CdMgSSe in P3m1 | HISS | calculated band gap: 2.72 eV
Cs₄SeTe in P4/mmm | PET-MAD-S 1.6 (machine-learned potential) | K0: 12 GPa
CdScAsS in R3m | GGA-PBEsol | min. optical phonon freq. at Γ (imag. as negative): 36.20 cm^-1 | mean electronic dielectric constant ε∞: 7.708 | long-wavelength index of refraction (isotropic average): 2.776
YAg₂Ga₂ in I4/mmm | HSE12s (remark: without LO-TO splitting) | maximum zone-center phonon frequency (no LO-TO splitting): 247 cm^-1
AsFCl₂ in Cm, at 6 GPa | rVV10 | a-axis lattice constant: 5.625 Å | b-axis length: 9.736 Å | c-axis lattice parameter: 3.810 Å | density: 3.488 g cm⁻³ | mean distance to the closest neighbouring atom: 2.056 Å | shortest Cl–neighbor distance in the first coordination shell: 2.280 Å
ScNb₂Si in P4/mmm, on the lattice of ScNb2Al | GGA-PBEsol | density of states N(E) averaged over approximately EF ± 0.2 eV: 0.857 states/eV per atom | ħω_p (directional average): 4.450 eV | in-plane Drude plasma frequency: 4.790 eV | ωp ∥ c: 3.675 eV | bulk resistivity × MFP, directional mean: 10.46 10⁻¹⁶ Ω m² | (ρλ)_ab: 9.189 10⁻¹⁶ Ω m²
SnSi3 in P3m1, -2% uniaxial strain along [0001] | GGA-PBEsol | min. optical phonon freq. at Γ (imag. as negative): 56.32 cm^-1 | directionally averaged lattice thermal conductivity κL at room temperature: 40.47 W/(m·K) | lattice thermal conductivity perpendicular to the c axis at room temperature: 48.14 W/(m·K) | lattice thermal conductivity in the c direction at room temperature: 25.14 W/(m·K) | mean κ_lat of the monoisotopic crystal at room temperature: 44.89 W/(m·K)
orthorhombic SrCuO₂, +3.6% shear strain between [010] and [001] | vdW-DF-cx | density of states N(E) averaged over approximately EF ± 0.2 eV: 0.174 states/eV per atom | energy relative to the unstrained structure: 4.329 meV atom⁻¹ | shear stress: 2.702 GPa
Bi₄Sb₂Se₃ in P3̄m1 | HSE06+D3 | calculated band gap: 0.72 eV
LiAlO2 in P41212 | GGA-PBEsol | min. optical phonon freq. at Γ (imag. as negative): 119.7 cm^-1 | directionally averaged lattice thermal conductivity κL at room temperature: 16.68 W/(m·K) | lattice thermal conductivity perpendicular to the c axis at room temperature: 15.31 W/(m·K) | lattice thermal conductivity in the c direction at room temperature: 19.43 W/(m·K) | mean κ_lat of the monoisotopic crystal at room temperature: 16.80 W/(m·K) [measured: thermal conductivity 13.5 W/(m K) (300 K, experimental value quoted from Ortiz et al.)]
Ba₄AsBiO in I4mm | rev-vdW-DF2 | calculated band gap: 0.59 eV
Ti₄WMo₃C₄ in R3m | r²SCAN+SOC | density of states N(E) averaged over approximately EF ± 0.4 eV: 0.673 states/eV per atom